BaMg$_{2}$Si$_{2}$ (space group I4/mmm, tetragonal)
functional: LDA
volume: 22.6 Å³/atom
experiment: volume = 23.98 Å³/atom (diffraction)

TaTiAl$_{6}$ (space group Cmmm, orthorhombic)
functional: EAM (force field)
volume: 16.8 Å³/atom

rock-salt lead monoselenide
functional: PBE
volume: 29.9 Å³/atom
experiment: volume = 28.67 Å³/atom (298 K, diffraction)

WMoCSi (space group Pmm2, orthorhombic)
functional: SevenNet-0 (machine-learned potential)
remark: doubtful: it relaxed to a cell whose proportions differ from the given one's by over 8%
volume: 13.2 Å³/atom